| crystal | space group | case | method | remark | theoretical smallest direct gap [eV] | measured |
|---|---|---|---|---|---|---|
| hafnium tin oxide HfSnO4 | Cmmm | -1.5% strain applied along the [010] axis | HSE06@PBE | - | 3.947 | - |
| 3C-aluminum nitride | - | - | GW (G₀W₀@LDA) | - | 5.622 | AlN (F-43m): smallest direct gap 5.93 eV (film, spectroscopic ellipsometry) |
| scandium indium aluminum nitride Sc2InAlN4 | P4/mmm | - | GW (G₀W₀@PBE) | - | 1.865 | - |
| In2AlAs2P | P3m1 | at 3 GPa | HSE06 | - | 1.514 | - |
| hexagonal potassium bismuthide | P6_3/mmc | - | PBE0 | - | 1.078 | - |
| GaB4P5 | Cm | biaxially strained by +1.2% in the (001) plane | HSE06@PBE | - | 1.365 | - |
| silver carbonate | C2/c | - | HSE06 | - | 3.103 | - |
| cesium chloride | Pm-3m | biaxially strained by -3% in the (110) plane | GW (G₀W₀@LDA) | - | 7.558 | unstrained CsCl (Pm-3m): band gap 8.2 eV |
| cadmium zinc sulfide CdZnS2 | P3m1 | - | GW (G₀W₀@PBEsol) | doubtful: differences from other cells or methods may come from unequal k-meshes, smearings or other settings | 2.377 | - |
| aluminum indium antimonide Al5InSb6 | P31m | - | RPBE | - | 0.809 | - |
| Sc3GaN4 | R-3m | - | LDA | - | 1.448 | - |
| lithium lanthanum bromide LiLaBr4 | R-3m | - | HSE06 | - | 3.513 | - |